First-principles data

4H-ZnS (space group P63mc) (-3% uniaxial strain along [1-100]) was studied in HSE06, where its calculated smallest direct gap equals 3.271 eV. When unstrained ZnS (4H, P63mc) is measured, the band gap is 3.85 eV.
Within HSE06, monoclinic ordered Ge3Sn0.5Si1.5C3 (space group Pm) (ε_biax = +2% in the (001) plane, all other strains zero) is found to have a mean distance to the nearest neighbour of 2.030 Å, a shortest distance from Si to its first shell of neighbours of 1.931 Å and a longest distance from Si to its first shell of neighbours of 2.060 Å.
trigonal CsCdCoH6 (space group P312) (pressurized to 12 GPa) was studied in LDA, where its mean electron effective mass equals 0.90 m_e.
Rh4CuAl5 (space group P4/mmm) was studied in rSCAN (remark: doubtful: it includes the strain energy of another functional's geometry), where its formation energy equals -1.0 eV/atom.
Within HSE12s, trigonal MnNiTe2O8 (space group P-3m1) (remark: doubtful: the run may have ended in a false, metastable or unconverged electronic or spin state) is found to have a lowest optical phonon at the zone centre (negative if imaginary) of 125.1 cm⁻¹.
Within r2SCAN, tetragonal Nb5MnIr4 (space group P4/mmm) is found to have a density of states within about 0.2 eV of the Fermi level of 0.701 states/eV per atom.
Within PET-MAD-S 1.6 (machine-learned potential), monoclinic In6N3As2Sb (space group Cm) (remark: without LO-TO splitting) is found to have a highest zone-center phonon frequency of 533 cm-1.
tetragonal MgZnC (space group P4_2/mmc) was studied in vdW-DF3-opt1, where its volume equals 12 Å³/atom.
Within SevenNet-0 (machine-learned potential), monoclinic Ti6C5O (space group C2/m) (remark: without LO-TO splitting) is found to have a highest zone-center phonon frequency of 695 cm-1.
BaCa3Ge4O12 (space group Pm) was studied in r2SCAN, where its mean electron effective mass equals 0.41 m_e.
trigonal ordered Pb2SnSe2.5Te0.5 (space group P3m1) was studied in PBEsol, where its volume equals 28 Å³/atom.
HfCu4Zn (space group F-43m) (-1.5% uniaxial strain along [110]) was studied in LDA, where its density of states within about 0.2 eV of the Fermi level equals 0.196 states/eV per atom.
orthorhombic MgPt2 (space group Pnma) was studied in PET-OMat-S (machine-learned potential), where its volume equals 16 Å³/atom.
tetragonal FePd6Ru (space group P4/mmm) was studied in PBEsol (remark: doubtful), where its density of states within about 0.2 eV of the Fermi level equals 1.121 states/eV per atom, its spin polarisation near the Fermi level equals -21.80 % and its largest spin moment on one atom equals 3.332 μB.
Within r2SCAN+D3(BJ), triclinic H3Se2 (space group P1) is found to have a formation energy of 0.0 eV/atom.
Within r2SCAN, tetragonal Ta2MoPd9 (space group P4/mmm) is found to have a volume of 15 Å³/atom.
tetragonal YPd2Ge2 (space group I4/mmm) was studied in r2SCAN-L, where its formation energy equals -0.8 eV/atom.
trigonal ordered Cd0.75Mg0.25S0.25Se0.75 (space group P3m1) was studied in r2SCAN, where its elastic constant C13 equals 38.48 GPa, its elastic constant C33 equals 85.60 GPa, its elastic constant C44 equals 13.76 GPa, its Poisson's ratio (Hill average) equals 0.364, its longitudinal speed of sound in a polycrystal equals 3.940 km/s and its transverse speed of sound in a polycrystal equals 1.823 km/s.
monoclinic barium pyrophosphate (space group C2/m) was studied in r2SCAN, where its calculated smallest direct gap equals 5.555 eV.
AlSn (space group P-6m2) was studied in HSE06 (remark: doubtful: it includes the strain energy of another functional's geometry), where its formation energy equals 0.2 eV/atom.
Within r2SCAN, hexagonal NaAlAsH (space group P6_3mc) is found to have a formation energy of -0.6 eV/atom.
thortveitite (Sc2Si2O7) (space group C2/m) (at 3 GPa) was studied in HSE06, where its calculated band gap equals 6.5 eV.
Within PET-OMat-S (machine-learned potential), rhombohedral Y3TiCo8 (space group R3m) (remark: without LO-TO splitting) is found to have a highest zone-center phonon frequency of 274 cm-1.
tetragonal MnIr2Al3 (space group P4/mmm) (biaxial ε∥ = -1.2%, (110) plane) was studied in PBEsol, where its strain normal to the (110) plane equals 0.852 %.
Within vdW-DF-cx, Li2Ba7Cd2P12O40 (space group P-1) is found to have a formation energy of -2.6 eV/atom.
Within r2SCAN, B19 TiPd (uniaxial strain ∥ [100]: -1.2%) is found to have a longest distance from Ti to its first shell of neighbours of 3.012 Å and a mean transverse strain of 0.460 %.
trigonal SrSnV2O8 (space group P-3m1) was studied in PET-MAD-S 1.6+D3(BJ) (machine-learned potential), where its shear modulus (Hill average) equals 22.56 GPa, its Young's modulus (Hill average) equals 61.59 GPa, its Poisson's ratio (Hill average) equals 0.365, its longitudinal speed of sound in a polycrystal equals 5.186 km/s, its transverse speed of sound in a polycrystal equals 2.389 km/s and its elastic Debye temperature equals 323.0 K.
In3Se2 (space group R-3m) was studied in MS1, where its volume equals 27 Å³/atom.
Within r2SCAN, orthorhombic NbSn2 (space group Fddd) is found to have a density of 8.117 g/cm³, a mean distance to the nearest neighbour of 2.891 Å, a lattice constant a of 5.703 Å, a lattice constant b of 9.871 Å, a lattice constant c of 19.21 Å and a mean distance from the Nb site to its 10 nearest neighbours of 2.921 Å. In the lab, it shows a density of 8.08 g/cm³ and a = 5.648, b = 9.86, c = 19.127 Å (diffraction, on the paper's own axes).
tetragonal K2SCl4I2 (space group I4/mmm) was studied in LDA, where its mean electron effective mass equals 0.21 m_e.
CoNi3Si4 (space group Pmc21) (-1.5% biaxial strain in the (001) plane) was studied in GFN1-xTB (tight binding) (remark: doubtful: it relaxed to a cell whose proportions differ from the given one's by over 8%), where its volume equals 13 Å³/atom.
cubic RhPtAgAl (space group F-43m) was studied in PET-OMat-S (machine-learned potential), where its volume equals 15 Å³/atom.